First-principles data

Q: What does PBE+D3(BJ) give for Mg2PBr (space group R3m) (on the lattice of Mg2PI)?
A: The bulk modulus B is 12 GPa.

Q: What does DFT (PBEsol) give for In5AlP4As2 (space group Cm)?
A: The bulk modulus B is 66 GPa.

Q: What does PBE+D3(BJ) give for NaInI4 (space group P3m1)?
A: The bulk modulus B is 22 GPa.

Task: estimate the SevenNet-0 (machine-learned potential) result for Pd.
Answer: bulk modulus B 164 GPa
Experiment gives it a bulk modulus of 180 GPa (fcc).

Q: What does DFT (PBE) give for Fe3HgC (space group Pm-3m)?
A: The bulk modulus B is 162 GPa.

Task: estimate the PET-OMat-S (machine-learned potential) result for Ni3HgC (space group Pm-3m).
Answer: bulk modulus B 190 GPa

Task: estimate the DFT (PBEsol) result for Ba2TaSnO6 (space group P4/mmm).
Answer: bulk modulus B 135 GPa

Task: estimate the r2SCAN meta-GGA result for rock-salt CdTe.
Answer: bulk modulus B 54 GPa
In the lab, CdTe (Fm-3m) shows a bulk modulus of 68.7 GPa (6-coordinate, high-pressure phase).

Q: What does SevenNet-0 (machine-learned potential) give for MnCuAl4 (space group I422)?
A: The bulk modulus B is 84 GPa.

Q: What does AM05 give for rock-salt CrN (space group Fm-3m) (remark: not the ground state; doubtful)?
A: The bulk modulus B is 260 GPa.
When it is measured, the bulk modulus is 257 GPa (powder, 300 K, synchrotron X-ray diffraction in a large-volume press).

Task: estimate the MACE-MPA-0 (machine-learned potential) result for SrPbTi2O6 (space group Pmm2).
Answer: bulk modulus B 56 GPa

Q: What does PET-OMat-S (machine-learned potential) give for In2GaAlSb4 (space group R3m)?
A: The bulk modulus B is 42 GPa.

Task: estimate the r2SCAN meta-GGA result for Sc3AlGe (space group Pm-3m).
Answer: bulk modulus B 64 GPa

Q: What does optB88-vdW give for AuGa2 (space group Fm-3m)?
A: The bulk modulus B is 67 GPa.

Task: estimate the DFT (PBEsol) result for Sn4Si (space group R-3m).
Answer: bulk modulus B 47 GPa

Q: What does DFT-LDA give for Pb3Si (space group P-4m2)?
A: The bulk modulus B is 42 GPa.

Task: estimate the PBE+D3(BJ) result for ordered In0.25Ga0.75Se (space group P3m1).
Answer: bulk modulus B 30 GPa

Task: estimate the MACE-MPA-0 (machine-learned potential) result for CoNiSnS4 (space group Cm).
Answer: bulk modulus B 65 GPa

Task: estimate the r²SCAN+rVV10 result for YGaInN3 (space group P3m1).
Answer: bulk modulus B 191 GPa

Task: estimate the MACE-MPA-0 (machine-learned potential) result for Ta3Nb2C5 (space group Cm).
Answer: bulk modulus B 312 GPa

Q: What does PET-MAD-S 1.6 (machine-learned potential) give for AlB4Sb5 (space group R3m)?
A: The bulk modulus B is 86 GPa.

Q: What does optB88-vdW give for zinc-blende Si0.5Ge0.5 (space group F-43m)?
A: The bulk modulus B is 72 GPa.

Task: estimate the DFT (PBE) result for HfTiSi2O8 (space group I-4m2).
Answer: bulk modulus B 210 GPa

Q: What does PET-OMAD-S (machine-learned potential) give for HfZrTi2Si4 (space group Pm)?
A: The bulk modulus B is 143 GPa.

Task: estimate the DFT (PBEsol) result for Ag.
Answer: bulk modulus B 116 GPa
Experiment gives it a bulk modulus of 100 GPa (fcc).

Task: estimate the LDA+U result for rutile SnO2.
Answer: bulk modulus B 189 GPa
As measured, it has a bulk modulus of 203 GPa (polycrystal, 293 K, adiabatic).

Task: estimate the PET-OMat-S (machine-learned potential) result for K2Hg3Si2S8 (space group C2).
Answer: bulk modulus B 17 GPa

Q: What does PET-OMAD-S (machine-learned potential) give for HfZrSi2 (space group P21/c)?
A: The bulk modulus B is 140 GPa.

Task: estimate the DFT-LDA result for ScSnSe2I (space group I-4m2).
Answer: bulk modulus B 45 GPa

Q: What does DFT (PBEsol) give for B2 ScAg (space group Pm-3m)?
A: The bulk modulus B is 92 GPa.

Task: estimate the DFT-LDA result for ZrSe2 (space group P-3m1).
Answer: bulk modulus B 38 GPa

Task: estimate the rev-vdW-DF2 result for KNaAl2Te4 (space group I422).
Answer: bulk modulus B 23 GPa